DFT results

DFT-PBEsol run on C2 V2 Zr1 (Immm, orthorhombic) finished: electronic density of states near the Fermi level (within about 0.2 eV) = 0.369 states/eV per atom
PET-OMat-S+D3(BJ) (machine-learned potential) run on Al2 O6 W1 (P-31m, trigonal) finished: elastic tensor component C44 = 216.5 GPa, Poisson's ratio (Voigt–Reuss–Hill average) = 0.221, polycrystalline P-wave velocity = 8.543 km s⁻¹, polycrystalline shear wave velocity = 5.110 km s⁻¹, Θ_D (elastic) = 794.2 K
DFT-r2SCAN run on K3 Se1 Ta1 Te3 (R3m, rhombohedral) finished: hole eff. mass (directional harmonic avg.) = 0.711 m0
SevenNet-l3i5+D3(BJ) (machine-learned potential) run on Cl5 K2 Mo1 O1 (I4mm, tetragonal), -2% [100] uniaxial strain finished: volume per atom = 25.6 Å3/atom; vs experiment: unstrained Cl5 K2 Mo1 O1 (Pnma): volume = 25.21 Å³/atom (diffraction)
SevenNet-l3i5 (machine-learned potential) run on Co1 Cu1 In6 Pd8 (I4/mmm, tetragonal) finished: elastic tensor component C11 = 170.7 GPa, elastic tensor component C12 = 88.41 GPa, elastic tensor component C13 = 127.0 GPa, elastic tensor component C33 = 147.4 GPa, elastic tensor component C44 = 34.01 GPa
DFT-PBEsol run on Cu1 Mg1 Rb1 Te2 (I-4m2, tetragonal), +2% [110] uniaxial strain finished: volume per atom = 29.1 Å3/atom
r2SCAN+SOC run on Mo3 Ru4 Zn1 (R-3m, rhombohedral) finished: volume per atom = 14.4 Å3/atom
DFT-r2SCAN run on Fe2 O9 Sr3 Ti1 (P4/mmm, tetragonal), -0.8% [110] uniaxial strain finished: ⟨ε_⊥⟩ = 0.199 %
PET-OMat-S (machine-learned potential) run on Ag3 La2 Ni3 Sr1 (P-62m, hexagonal) finished: E_f = -0.17 eV atom⁻¹
DFT-HSE06 run on Cu2 Ir1 Ni3 (P-3m1, trigonal) finished: magnetic moment = 0.66 μB per atom
DFT-PBEsol run on Al2 Co1 Sn1 (Cmcm, orthorhombic) finished: lowest zone-center optical phonon frequency (negative if imaginary) = 77.19 cm⁻¹
PET-MAD-S 1.6 (machine-learned potential) run on Mg5HgSSe5 (R3) finished: E_f = -1.29 eV atom⁻¹
PET-OMat-S (machine-learned potential) run on In2AlPAs2 (Imm2) finished: G_H = 30.51 GPa, VRH-averaged elastic modulus E = 77.69 GPa, Poisson's ratio (Voigt–Reuss–Hill average) = 0.273, calculated Vickers hardness (empirical relation) = 4.606 GPa, polycrystalline P-wave velocity = 4.612 km s⁻¹, polycrystalline shear wave velocity = 2.576 km s⁻¹
PET-OMat-S (machine-learned potential) run on Hf1 Mn1 Pt2 (P4/mmm, tetragonal) finished: E_f = -0.81 eV atom⁻¹
PBEsol+U+SOC run on Ca1 Cl6 Hf1 (R-3, rhombohedral) finished: theoretical E_gap = 3.95 eV
DFT-HSE06 run on Ga2 Hf2 O7 (C2/m, monoclinic) finished: theoretical E_gap = 4.56 eV
vdW-DF-cx run on Co1 Ir1 O6 Pb1 (P-31c, trigonal) (remark: doubtful: it includes the strain energy of another functional's geometry) finished: total-energy difference E − E(ordered P312) = 0.129 meV atom⁻¹
DFT-HSE06 run on In2 S8 Zn5 (I-4m2, tetragonal), +1.6% [110] uniaxial strain finished: CBM effective mass = 0.20 m0
DFT-HSE06 run on La2Se2HF (P-6m2) finished: theoretical E_gap = 2.63 eV
DFT-r2SCAN run on As1 Bi2 Ru6 Sb1 Ti4 (Cm, monoclinic), (001) biaxial strain, ε = -1% finished: theoretical E_gap = 0.38 eV
rVV10 run on Se3 Sn4 Ta4 Te1 (I4mm, tetragonal), (001) biaxial strain, ε = +2% finished: electronic density of states near the Fermi level (within about 0.4 eV) = 0.425 states/eV per atom, average in-plane normal stress (+ tensile, − compressive) = 2.814 GPa
PET-OMAD-S (machine-learned potential) run on In4 Sb1 Se3 (I4/mmm, tetragonal) finished: volume per atom = 25.0 Å3/atom
PET-OMat-S (machine-learned potential) run on Ba1 La1 N5 Ti2 (P4/mmm, tetragonal), +1.5% strain along [001], no Poisson relaxation finished: E_strained − E_unstrained = 2.116 meV atom⁻¹, uniaxial tensile stress (negative in compression) = 3.060 GPa
PET-OMat-S+D3(BJ) (machine-learned potential) run on Ba1 Cl6 Pd1 (R-3m, rhombohedral) finished: G_H = 11.05 GPa, VRH-averaged elastic modulus E = 29.13 GPa, elastic tensor component C11 = 30.71 GPa, elastic tensor component C12 = 19.51 GPa, elastic tensor component C13 = 21.15 GPa, elastic tensor component C33 = 73.08 GPa
DFT-HSE06 run on Hf1 O6 Sr2 Ti1 (P4/mmm, tetragonal), pressurized to 7.5 GPa finished: volume per atom = 12.4 Å3/atom
rev-vdW-DF2 run on Bi1 S2 (C2/m, monoclinic), +0.8% [001] uniaxial strain finished: hole eff. mass (directional harmonic avg.) = 0.316 m0, E_strained − E_unstrained = 0.164 meV atom⁻¹, uniaxial tensile stress (negative in compression) = 0.345 GPa
rVV10 run on Mo1 Se8 Ta1 Ti2 (Cm, monoclinic) finished: volume per atom = 22.5 Å3/atom
DFT-PBEsol run on Al1 Cu2 Ti1 (Fm-3m, cubic) finished: volume per atom = 13.3 Å3/atom; vs experiment: volume = 13.66 Å³/atom (diffraction)
PBEsol+DMFT run on Sr3Ta2TiO9 (P-3m1), -2.4% uniaxial strain along [11-20] finished: theoretical E_gap = 0.00 eV
MACE-MPA-0 (machine-learned potential) run on Cs2CdF4 (I4/mmm) finished: compression modulus = 30 GPa
DFT-r2SCAN run on Br1 H1 Mn1 O1 (Cmc2₁, orthorhombic) finished: magnetic moment = 0.00 μB per atom
DFT-PBEsol run on Hf2GeSiO8 (P-4m2) finished: lowest zone-center optical phonon frequency (negative if imaginary) = 54.27 cm⁻¹, direction-averaged optical dielectric constant = 4.046, zero-frequency electronic refractive index (directional average) = 2.012, linear birefringence (e-ray index minus o-ray index) = 0.026